Simulation summary

crystal; space group; theory; remark; result; expt.
L12 YPd3; Pm-3m; r²SCAN0; -; net moment 0.00 μB/atom; -
ureyite (NaCrSi2O6); -; PBE+U; -; volume 10.9 Å³/atom; volume = 10.47 Å³/atom (diffraction)
famatinite-type Cu3SbSe4; -; r²SCANh; -; "lattice constant a 5.653 Å; lattice constant c 11.277 Å"; a = 5.654 Å
hcp Hf; -; HSE06+D3; -; volume 21.7 Å³/atom; volume = 22.35 Å³/atom (diffraction)
tetragonal spinel LiZnNbO4; P4_322, #95; HSE06+D3; -; theoretical least direct gap 4.84 eV; -
half-Heusler HfNiSn; F-43m, #216; r²SCAN+D3; -; bulk modulus 143 GPa; -
FeSb2O4; P4_2/mbc, #135; r²SCAN+D3; D3 may have made this false; energy of formation -1.40 eV/atom; -
Cr5B3; I4/mcm; optB88-vdW; -; "lattice constant a 5.435 Å; lattice constant c 9.940 Å"; a = 5.37, c = 10.188 Å (diffraction)